We ran B3PW91 on Sc₂C₃N₆ [#12] and found that its calculated minimum vertical band gap is 3.667 eV.
When AuNb₂Ta₂ [#12] is calculated with DFT (LDA) (remark: doubtful: it includes the strain energy of another functional's geometry), the heat of formation is -0.02 eV/atom.
We ran DFT-PBEsol on Zn₃Ca₂Se₄Te [#44] (remark: without LO-TO splitting) and found that its highest phonon wavenumber at q = 0 (without LO–TO splitting) is 272 cm^-1.
When CuBiO₂ [#194] is calculated with PET-OMat-S+D3(BJ) (machine-learned potential), the V/N is 17.2 Å³ per atom.
We ran WC on Al₄TaTi [#38] and found that its DOS near EF (about ±0.2 eV) is 0.427 states/eV per atom.
When ZnHg₄S₄Te [#44] is calculated with DFT-HSE06, the calculated minimum vertical band gap is 0.188 eV.
When TiZrS₄ [#74] is calculated with DFT-HSE06 (remark: doubtful: it includes the strain energy of another functional's geometry), the ΔE_mix vs. Fd3̄m TiS₂ and Fd3̄m ZrS₂ is 13.30 meV atom⁻¹.
We ran r²SCANh on Ga₂SeS [#156] (ε = +1.5% along [11̄00], all other strain components zero) and found that its calculated bandgap energy is 2.18 eV.
We ran DFT-PBEsol on Be4Zn4S5Se3 [R3m] and found that its bulk modulus is 80 GPa.
When Ge₂Bi₂Te₅ [#160] is calculated with rVV10 (remark: without LO-TO splitting), the highest phonon wavenumber at q = 0 (without LO–TO splitting) is 169 cm^-1.
We ran OFR2 on Al₃Ni₅ [#65] and found that its V/N is 11.3 Å³ per atom.
Experiment gives GeSe (Pnma) a volume of 22.57 Å³/atom (diffraction). When cubic germanium(II) selenide is calculated with DFT (LDA), the V/N is 21.0 Å³ per atom.
When PtRuSc₂ [#123] (biaxial ε∥ = +2%, (100) plane) is calculated with DFT-r2SCAN, the V/N is 17.4 Å³ per atom.
We ran DFT-PBEsol on cadmium metaphosphate [#162] and found that its calculated minimum vertical band gap is 4.615 eV.
When AuMg5 [P-62m] is calculated with DFT-r2SCAN, the V/N is 19.9 Å³ per atom.
When Cd₂PbTe₃ [#31] is calculated with DFT-r2SCAN, the average electron effective mass is 0.43 m_e.